Simulation summary

FePt6Ni intermetallic (space group P4/mmm, tetragonal), -1% biaxial strain in the (001) plane by DFT-r2SCAN (remark: doubtful) => degree of spin polarisation around EF -22.30 %
CeIrAl4Sn2 intermetallic (space group P4/mmm, tetragonal) by DFT-HSE06 => degree of spin polarisation around EF -7.91 %, maximum atom-resolved spin moment 0.980 μB
Ba2CoB2O6 (space group R-3m, rhombohedral) by mBEEF => degree of spin polarisation around EF -100 %, maximum atom-resolved spin moment 2.665 μB
Hf2CrMoN2 (space group Amm2) by DFT-PBEsol (remark: doubtful) => degree of spin polarisation around EF 12.92 %
TiAg2Al intermetallic (space group P4/mmm, tetragonal) by DFT-r2SCAN (remark: doubtful) => degree of spin polarisation around EF 10.12 %, single-crystal elastic constant C12 84.56 GPa
yttrium titanium nitride (Y3TiN) (space group Pm-3m, cubic) by DFT (LDA) => degree of spin polarisation around EF 12.28 %
Co7In intermetallic (space group Fm-3m, cubic) by DFT (LDA) => degree of spin polarisation around EF -75.05 %, maximum atom-resolved spin moment 1.684 μB
manganese iron germanide (MnFe6Ge) (space group P-6m2, hexagonal), +3.6% uniaxial strain along [11-20], other dimensions held by DFT-PBEsol (remark: doubtful) => degree of spin polarisation around EF 14.43 %, maximum atom-resolved spin moment 2.700 μB, energy relative to the unstrained structure 10.12 meV atom⁻¹, uniaxial tensile stress (negative in compression) 7.931 GPa
CsMnF6 (space group R-3m), on the lattice of CsReF6 by DFT-PBEsol => degree of spin polarisation around EF 100 %, maximum atom-resolved spin moment 1.623 μB
CeIrAl4Si2 (space group P4/mmm) by rVV10 => degree of spin polarisation around EF 54.67 %, maximum atom-resolved spin moment 0.473 μB; vs experiment: ordered moment 1.41 μB (tetragonal KCu4S3 type, for Ce, 3.2 K, neutron powder diffraction)
PdCoAu6 intermetallic (space group I4/mmm, tetragonal) by DFT-PBEsol => degree of spin polarisation around EF -60.60 %, maximum atom-resolved spin moment 1.879 μB
strontium manganese nitride (Sr3MnN3) (space group P6_3/m, hexagonal), +0.5% biaxial strain in the (0001) plane by DFT-r2SCAN (remark: doubtful) => degree of spin polarisation around EF 64.55 %
uranium palladium antimonide (UPdSb) (space group P6_3/mmc, hexagonal) by DFT-HSE06 => degree of spin polarisation around EF 46.24 %, maximum atom-resolved spin moment 2.437 μB
nickel selenide (Ni4Se) (space group I-42m, tetragonal), on the lattice of Pd4Se by DFT-PBEsol => degree of spin polarisation around EF -44.97 %, maximum atom-resolved spin moment 0.397 μB
Hf5Fe4Ga intermetallic (space group P4/mmm, tetragonal) by DFT (LDA) (remark: doubtful) => degree of spin polarisation around EF 21.61 %
Ce2Pd4CuGa3 intermetallic (space group P-4m2, tetragonal) by DFT-PBEsol => degree of spin polarisation around EF 51.05 %, maximum atom-resolved spin moment 0.582 μB
CoPt7 intermetallic (space group Fm-3m, cubic), +2% biaxial strain in the (001) plane by DFT-PBEsol => degree of spin polarisation around EF -33.62 %, maximum atom-resolved spin moment 2.091 μB, MAE per atom (> 0 for easy axis) -0.038 meV atom⁻¹, MAE density (easy axis if positive) -0.409 MJ/m³, orbital contribution to the magnetic moment of the most magnetic element 0.042 μB, energy relative to the unstrained structure 10.80 meV atom⁻¹
chromium monocarbide (space group Fm-3m, cubic), -3% biaxial strain in the (001) plane, other dimensions held by DFT-r2SCAN (remark: doubtful) => degree of spin polarisation around EF 66.23 %, energy relative to the unstrained structure 34.14 meV atom⁻¹, avg. in-plane stress (+ = tension) -22.10 GPa
V3Ni (space group Pm-3n), on the lattice of V3Ir by DFT-r2SCAN (remark: doubtful: the run may have ended in a false, metastable or unconverged electronic or spin state) => degree of spin polarisation around EF 2.36 %, maximum atom-resolved spin moment 0.016 μB
yttrium ruthenate (space group Fd-3m, cubic), -3% biaxial strain in the (001) plane by DFT-r2SCAN => degree of spin polarisation around EF -93.69 %, maximum atom-resolved spin moment 1.590 μB, avg. in-plane stress (+ = tension) -11.32 GPa; vs experiment: unstrained Y2Ru2O7 (Fd-3m): ordered moment 1.36 μB (for Ru, roughly, by neutron scattering)
aluminum nickel oxide (AlNiO3) (space group R3c, rhombohedral) by DFT-PBEsol (remark: doubtful: two programs disagree under PBEsol) => degree of spin polarisation around EF 75.05 %
vanadium cobalt nickel silicide (V2CoNiSi2) (space group P-4m2, tetragonal) by DFT-PBEsol (remark: doubtful) => degree of spin polarisation around EF 20.84 %
cesium potassium uranium bromide (CsKUBr6) (space group F-43m, cubic), +1.5% biaxial strain in the (111) plane by r2SCAN-L (remark: doubtful) => degree of spin polarisation around EF 100 %
CoCu4In intermetallic (space group F-43m, cubic), +1.6% biaxial strain in the (001) plane by r2SCAN+rVV10 (remark: doubtful: the cells may be in different spin or electronic states, so their differences needn't come from the stated change) => degree of spin polarisation around EF -54.87 %, maximum atom-resolved spin moment 1.940 μB